## orthorhombic LaTaO4 (#33)
HSE06 hybrid DFT results
computed electronic band gap: 4.91 eV

## trigonal ScHfIrPtSb2 (#156)
r2SCAN+rVV10 results
modulus of rigidity (G): 70 GPa
elastic modulus: 181 GPa

## Rb3As4OBr2Cl4F7 (P1)
HSE06 hybrid DFT results
computed minimum direct band gap: 5.01 eV
computed SOC-corrected band gap: 4.95 eV
crystallographic density Dx: 2.75 g/cm3
E_hull (compound itself excluded from the hull): 22 meV atom⁻¹

## orthorhombic InSbS (#62)
r2SCAN+rVV10 results
crystallographic density Dx: 5.40 g/cm3
E_hull (compound itself excluded from the hull): -16 meV atom⁻¹
E_coh: 3.33 eV/atom

## InSiTe3 (R-3), (0001) surface
r2SCAN+rVV10 results
E_surf: 0.14 J m-2

## trigonal Ca2YS3 (#164)
r2SCAN meta-GGA results
modulus of rigidity (G): 50 GPa
elastic modulus: 122 GPa

## monoclinic AlSb (#8)
r2SCAN+rVV10 results
formation energy from the elements: -0.12 eV/atom
expt.: AlSb (F-43m): formation enthalpy = -50.4 kJ/mol

## CoPd2 (Immm)
r2SCAN meta-GGA results
modulus of rigidity (G): 60 GPa
elastic modulus: 160 GPa

## cubic Ba2AlTaO6 (#225)
DD-RSH-CAM with spin-orbit coupling results
computed DD-RSH-CAM Eg(min. direct) − Eg(fundamental): 0.00 eV

## Fe4Co3Ni (Im-3m)
r2SCAN meta-GGA results
net magnetic moment μ: 2.29 Bohr magnetons per atom

## rhombohedral Au3Si4P4H (#160)
DFT (PBEsol) results
average volume per atom: 19.9 Å³/atom

## tetragonal CoNiSi4 (#141)
r2SCAN meta-GGA results
average volume per atom: 12.6 Å³/atom

## orthorhombic ordered Mg0.5Cd2.5As2 (#73)
HSE06 hybrid DFT results
computed minimum direct band gap: 0.40 eV

## orthorhombic Fe8OsBe6Si9 (#65)
r2SCAN meta-GGA results
modulus of rigidity (G): 174 GPa
elastic modulus: 418 GPa

## trigonal ordered Mg0.5Zn0.5S (#156)
r2SCAN meta-GGA results
B0: 68 GPa

## rhombohedral CaZn2Ti2Nb2O12 (#148)
HSE06 hybrid DFT results
computed minimum direct band gap: 5.06 eV
computed SOC-corrected band gap: 5.05 eV
crystallographic density Dx: 4.81 g/cm3
E_hull (compound itself excluded from the hull): 33 meV atom⁻¹